K3Bi (P63/mmc): calculated and measured properties

Density
- calculated, LDA: 3.298 g/cm³
- expt.: 2.98 g/cm³ (hexagonal, calculated (X-ray) density)

Lattice constant a
- calculated, LDA: 5.982 Å
- expt.: 6.178 Å (Na3As type)
- expt.: 6.191 Å (LT, Na3As type)

Lattice constant c
- calculated, LDA: 10.6 Å
- expt.: 10.95 Å (DO18)

Volume
- calculated, PET-OMat-S (machine-learned potential): 46.91 Å³/atom
- calculated, LDA: 41.07 Å³/atom
- expt.: 45.17 Å³/atom (diffraction)